## FeMgMo$_{3}$O$_{14}$V in P2$_{1}$
Boltzmann equation in r²SCAN+U results
remark: without scattering by spins
lattice thermal conductivity anisotropy κ$_{max}$/κ$_{min}$ at 300 K (r2SCAN+U, BTE): 1.48
minimum over directions of the lattice thermal conductivity κ$_{l}$ at 300 K from Boltzmann transport using r2SCAN with a Hubbard U correction: 0.87 W/m·K
directionally averaged κ$_{L}$ at 300 K (BTE, r2SCAN+U): 1.13 W/m·K
r2SCAN+U direction-averaged lattice thermal conductivity κ$_{L}$ for 50 nm grains at 300 K: 1.0 W/m·K

## GdFeO3-type O$_{3}$TiY
Boltzmann equation in r²SCAN+U results
remark: without scattering by spins
lattice thermal conductivity anisotropy κ$_{max}$/κ$_{min}$ at 300 K (r2SCAN+U, BTE): 1.09
minimum over directions of the lattice thermal conductivity κ$_{l}$ at 300 K from Boltzmann transport using r2SCAN with a Hubbard U correction: 5.81 W/m·K
directionally averaged κ$_{L}$ at 300 K (BTE, r2SCAN+U): 6.03 W/m·K
r2SCAN+U direction-averaged lattice thermal conductivity κ$_{L}$ for 50 nm grains at 300 K: 3.7 W/m·K

## O$_{4}$WZr in I4$_{1}$/amd
Boltzmann equation in r²SCAN+U results
remark: without scattering by spins
lattice thermal conductivity anisotropy κ$_{max}$/κ$_{min}$ at 300 K (r2SCAN+U, BTE): 1.02
minimum over directions of the lattice thermal conductivity κ$_{l}$ at 300 K from Boltzmann transport using r2SCAN with a Hubbard U correction: 14.36 W/m·K
directionally averaged κ$_{L}$ at 300 K (BTE, r2SCAN+U): 14.46 W/m·K
r2SCAN+U direction-averaged lattice thermal conductivity κ$_{L}$ for 20 nm grains at 300 K: 7.25 W/m·K

## F$_{6}$GeNi in R$\bar{3}$
Boltzmann equation in r²SCAN+U results
remark: without scattering by spins
lattice thermal conductivity anisotropy κ$_{max}$/κ$_{min}$ at 300 K (r2SCAN+U, BTE): 1.36
minimum over directions of the lattice thermal conductivity κ$_{l}$ at 300 K from Boltzmann transport using r2SCAN with a Hubbard U correction: 7.99 W/m·K
average lattice thermal conductivity at 300 K (r2SCAN+U): 8.96 W/m·K

## K2Cu3Ge5O14 in P-1
Boltzmann equation in r²SCAN+U results
remark: without scattering by spins
lattice thermal conductivity anisotropy κ$_{max}$/κ$_{min}$ at 300 K (r2SCAN+U, BTE): 2.46
minimum over directions of the lattice thermal conductivity κ$_{l}$ at 300 K from Boltzmann transport using r2SCAN with a Hubbard U correction: 1.29 W/m·K
directionally averaged κ$_{L}$ at 300 K (BTE, r2SCAN+U): 2.29 W/m·K
r2SCAN+U direction-averaged lattice thermal conductivity κ$_{L}$ for 20 nm grains at 300 K: 1.44 W/m·K

## NiO in Fm$\bar{3}$m
Boltzmann equation in r²SCAN+U results
remark: without scattering by spins
lattice thermal conductivity anisotropy κ$_{max}$/κ$_{min}$ at 300 K (r2SCAN+U, BTE): 1.00
minimum over directions of the lattice thermal conductivity κ$_{l}$ at 300 K from Boltzmann transport using r2SCAN with a Hubbard U correction: 41.94 W/m·K
directionally averaged κ$_{L}$ at 300 K (BTE, r2SCAN+U): 41.94 W/m·K
expt.: thermal conductivity = 30 W/(m K) (300 K)

## pseudobrookite Fe$_{2}$O$_{5}$Ti
Boltzmann equation in r²SCAN+U results
remark: without scattering by spins
lattice thermal conductivity anisotropy κ$_{max}$/κ$_{min}$ at 300 K (r2SCAN+U, BTE): 1.39
minimum over directions of the lattice thermal conductivity κ$_{l}$ at 300 K from Boltzmann transport using r2SCAN with a Hubbard U correction: 8.13 W/m·K
directionally averaged κ$_{L}$ at 300 K (BTE, r2SCAN+U): 9.46 W/m·K
r2SCAN+U direction-averaged lattice thermal conductivity κ$_{L}$ for 50 nm grains at 300 K: 4.6 W/m·K

## pseudolyonsite (Cu$_{3}$O$_{8}$V$_{2}$)
Boltzmann equation in r²SCAN+U results
remark: without scattering by spins
lattice thermal conductivity anisotropy κ$_{max}$/κ$_{min}$ at 300 K (r2SCAN+U, BTE): 2.98
minimum over directions of the lattice thermal conductivity κ$_{l}$ at 300 K from Boltzmann transport using r2SCAN with a Hubbard U correction: 2.49 W/m·K
average lattice thermal conductivity at 300 K (r2SCAN+U): 5.71 W/m·K

## MoO$_{3}$Y in Pnma
Boltzmann equation in r²SCAN+U results
remark: without scattering by spins
lattice thermal conductivity anisotropy κ$_{max}$/κ$_{min}$ at 300 K (r2SCAN+U, BTE): 1.22
minimum over directions of the lattice thermal conductivity κ$_{l}$ at 300 K from Boltzmann transport using r2SCAN with a Hubbard U correction: 1.71 W/m·K
directionally averaged κ$_{L}$ at 300 K (BTE, r2SCAN+U): 1.95 W/m·K
r2SCAN+U direction-averaged lattice thermal conductivity κ$_{L}$ for 50 nm grains at 300 K: 1.7 W/m·K

## Fe$_{2}$O$_{5}$Sr$_{3}$ in Immm
Boltzmann equation in r²SCAN+U results
remark: without scattering by spins
lattice thermal conductivity anisotropy κ$_{max}$/κ$_{min}$ at 300 K (r2SCAN+U, BTE): 1.52
minimum over directions of the lattice thermal conductivity κ$_{l}$ at 300 K from Boltzmann transport using r2SCAN with a Hubbard U correction: 4.51 W/m·K
average lattice thermal conductivity at 300 K (r2SCAN+U): 5.52 W/m·K

## F$_{3}$LiOV in P2$_{1}$
Boltzmann equation in r²SCAN+U results
remark: without scattering by spins
lattice thermal conductivity anisotropy κ$_{max}$/κ$_{min}$ at 300 K (r2SCAN+U, BTE): 2.12
minimum over directions of the lattice thermal conductivity κ$_{l}$ at 300 K from Boltzmann transport using r2SCAN with a Hubbard U correction: 1.79 W/m·K
directionally averaged κ$_{L}$ at 300 K (BTE, r2SCAN+U): 3.07 W/m·K
r2SCAN+U direction-averaged lattice thermal conductivity κ$_{L}$ for 50 nm grains at 300 K: 2.3 W/m·K

## Mg30MnCrO32 in P4/mmm
Boltzmann equation in r²SCAN+U results
remark: without scattering by spins
lattice thermal conductivity anisotropy κ$_{max}$/κ$_{min}$ at 300 K (r2SCAN+U, BTE): 1.12
minimum over directions of the lattice thermal conductivity κ$_{l}$ at 300 K from Boltzmann transport using r2SCAN with a Hubbard U correction: 21.68 W/m·K
average lattice thermal conductivity at 300 K (r2SCAN+U): 23.41 W/m·K

## Gd3Cu4P4O2 in I4/mmm
Boltzmann equation in r²SCAN+U results
remark: without scattering by electrons or spins; metallic, and in good metals electrons carry most of the heat; the lattice part leaves out scattering by electrons, so may be too high
lattice thermal conductivity anisotropy κ$_{max}$/κ$_{min}$ at 300 K (r2SCAN+U, BTE): 4.64
minimum over directions of the lattice thermal conductivity κ$_{l}$ at 300 K from Boltzmann transport using r2SCAN with a Hubbard U correction: 1.39 W/m·K
average lattice thermal conductivity at 300 K (r2SCAN+U): 4.77 W/m·K

## O$_{4}$Ti$_{2}$V in Fdd2
Boltzmann equation in r²SCAN+U results
remark: without scattering by spins
lattice thermal conductivity anisotropy κ$_{max}$/κ$_{min}$ at 300 K (r2SCAN+U, BTE): 1.53
minimum over directions of the lattice thermal conductivity κ$_{l}$ at 300 K from Boltzmann transport using r2SCAN with a Hubbard U correction: 8.40 W/m·K
directionally averaged κ$_{L}$ at 300 K (BTE, r2SCAN+U): 10.29 W/m·K
r2SCAN+U direction-averaged lattice thermal conductivity κ$_{L}$ for 50 nm grains at 300 K: 5.5 W/m·K

## Mn$_{5}$O$_{8}$ in C2/m
Boltzmann equation in r²SCAN+U results
remark: without scattering by spins
lattice thermal conductivity anisotropy κ$_{max}$/κ$_{min}$ at 300 K (r2SCAN+U, BTE): 1.72
minimum over directions of the lattice thermal conductivity κ$_{l}$ at 300 K from Boltzmann transport using r2SCAN with a Hubbard U correction: 9.59 W/m·K
average lattice thermal conductivity at 300 K (r2SCAN+U): 13.7 W/m·K

## CeMnO$_{6}$Te in P$\bar{3}$1c
Boltzmann equation in r²SCAN+U results
remark: without scattering by spins
lattice thermal conductivity anisotropy κ$_{max}$/κ$_{min}$ at 300 K (r2SCAN+U, BTE): 1.01
minimum over directions of the lattice thermal conductivity κ$_{l}$ at 300 K from Boltzmann transport using r2SCAN with a Hubbard U correction: 5.24 W/m·K
average lattice thermal conductivity at 300 K (r2SCAN+U): 5.28 W/m·K